the Ni-Pd-Sn compound Ni₃Pd₃Sn₂ (No. 25) was studied in r2SCAN meta-GGA (remark: doubtful: it includes the strain energy of another functional's geometry), where its ΔEf equals -0.26 eV atom⁻¹.
strontium aluminum tin oxide (SrAl₂SnO₆) (No. 146) was studied in DFT (PBE), where its ΔEf equals -2.47 eV atom⁻¹.
Within SevenNet-l3i5 (machine-learned potential), Ba2SrSn3O9 (P-3m1) is found to have a ΔEf of -2.18 eV atom⁻¹.
the La-Pt-Al-Pb compound La₂PtAlPb₂ (No. 44) was studied in r2SCAN meta-GGA (remark: doubtful: it includes the strain energy of another functional's geometry), where its ΔEf equals -0.70 eV atom⁻¹.
Na₂FeGeO₄ (No. 31) was studied in PBE+U, where its ΔEf equals -1.97 eV atom⁻¹.
Hg₃SSe₂ (No. 164) was studied in PET-MAD-S 1.6 (machine-learned potential), where its ΔEf equals -0.10 eV atom⁻¹.
indium selenide (In₆Se₇) (No. 11) was studied in PET-MAD-S 1.6 (machine-learned potential), where its ΔEf equals -0.64 eV atom⁻¹.
Within PET-OMat-S (machine-learned potential), Cd₆S₃Se₂Te (No. 8) is found to have a ΔEf of -0.59 eV atom⁻¹.
Within r2SCAN meta-GGA, the Co-Pt-Al compound CoPtAl₂ (No. 123) (remark: doubtful: it includes the strain energy of another functional's geometry) is found to have a ΔEf of -0.78 eV atom⁻¹.
Mg₂ScPO₂ (No. 139) was studied in DFT-LDA (remark: doubtful: it includes the strain energy of another functional's geometry), where its ΔEf equals -2.25 eV atom⁻¹.
As measured, NbOBr3 (phase not stated) has a formation enthalpy of -179.3 kcal/mol (298 K). NbOBr3 (C2/m) was studied in r²SCAN+D3(BJ), where its ΔEf equals -1.72 eV atom⁻¹.
Experiment gives LaPb3 (Pm-3m) a formation enthalpy of -206 kJ/mol (AuCu3 type, 298 K, calorimetry). Within DFT (PBEsol), the La-Pb compound LaPb₃ (No. 221) is found to have a ΔEf of -0.51 eV atom⁻¹.
Within LDA+SOC, AlBN2 (C2/m) is found to have a ΔEf of -1.04 eV atom⁻¹.
Cu₄SbAs (No. 99) was studied in AM05 (remark: doubtful: it includes the strain energy of another functional's geometry), where its ΔEf equals 0.07 eV atom⁻¹.
Within RPBE, the Ir-Ni-Sn compound IrNi₃Sn₄ (No. 160) is found to have a ΔEf of -0.02 eV atom⁻¹.
Within DFT (PBEsol), PbGeTi₂O₆ (No. 123) is found to have a ΔEf of -2.24 eV atom⁻¹.
Zr2NbGe6 (C222) was studied in DFT (PBE), where its ΔEf equals -0.48 eV atom⁻¹.
In the lab, WO2 (P21/c) shows a formation enthalpy of -589.9 kJ/mol, or -2.038 eV/atom. tungsten oxide (WO₂) (No. 14) was studied in DFT (PBE), where its ΔEf equals -1.59 eV atom⁻¹.
A nanosheet of tin tungsten molybdenum sulfide (Sn₂W₂MoS₁₀) was studied in r2SCAN meta-GGA, where its ΔEf equals -0.48 eV atom⁻¹.
tantalum niobium nitride (TaNbN) (No. 8) was studied in LAK (remark: doubtful: it includes the strain energy of another functional's geometry), where its ΔEf equals -0.97 eV atom⁻¹.
Within DFT (PBE), hafnium zirconium selenide (HfZrSe₄) (No. 59) is found to have a ΔEf of -1.06 eV atom⁻¹.
scandium aluminum indium nitride (Sc₄AlInN₆) (No. 12) was studied in DFT (PBE), where its ΔEf equals -1.33 eV atom⁻¹.
Cd₅Zn₃S₇Se (No. 156) was studied in PET-OMat-S (machine-learned potential), where its ΔEf equals -0.67 eV atom⁻¹.
Experimentally, HgSO4 (Pmn21) has a formation enthalpy of -704.2 kJ/mol (orthorhombic, 298 K). Within DFT (PBEsol), HgSO₄ (No. 31) is found to have a ΔEf of -1.11 eV atom⁻¹.